W2TiSi2C5 [P3m1] by r2SCAN -> near-Fermi-level density of states (DOS, window half-width ≈ 0.2 eV) 0.449 states/eV per atom
aluminum orthoarsenate (AlAsO4) [No. 65] by PBEsol -> mean atomic volume 9 Å^3/atom [observed: AlAsO4 (P3121): volume = 13.61 Å³/atom (173 K, diffraction)]